Computed values

| Compound | Symmetry | System | measured | Theory | Remark | Largest local spin magnetic moment μ_spin [Bohr magnetons] |
|---|---|---|---|---|---|---|
| Ca2VO4 | Pbam, orthorhombic | (010) surface, 13.7 Å film | - | r²SCAN+D3(BJ)-ATM | - | 0.852 |
| Sr8Sn4PO15 | Cmm2, orthorhombic | - | - | r²SCAN+D3(BJ) | - | 0.501 |
| LiFeO3 | R-3 | - | - | DFT-r2SCAN | - | 2.458 |
| Nb3ReSe8 | Cm | sheet, 1 layer | - | mBEEF | - | 0.479 |
| CaFeOSe | P21, monoclinic | - | CaFeOSe (Cmc21): ordered moment = 3.52 μB (for Fe, 5 K, powder neutron diffraction) | DFT-PBEsol | - | 2.812 |
| Ta2VO6 | P42/mnm | (100) surface, 7.1 Å film | - | r²SCAN+rVV10 | not the ground state | 2.185 |
| MnHfF6 | R-3 | (10-10) surface, 6.7 Å film | - | HISS | - | 4.486 |
| MnCoO4 | C2/m, monoclinic | - | - | DFT-r2SCAN | - | 2.678 |
| MnAuO3 | P21/m, monoclinic | - | - | r²SCAN+rVV10 | not the ground state | 3.374 |
| BaSr2FeO5 | - | film, in (010) orientation,, about 12 Å thick (on the ordered crystal's own axes), with Se for the outermost O | - | vdW-DF-cx | - | 3.381 |
| KNiIrCl6 | P312, trigonal | - | - | DFT (LDA) | - | 1.364 |
| Fe6Ga2Al | C2/m | (100) surface, 3.9 Å film | - | DFT-HSE06 | - | 3.332 |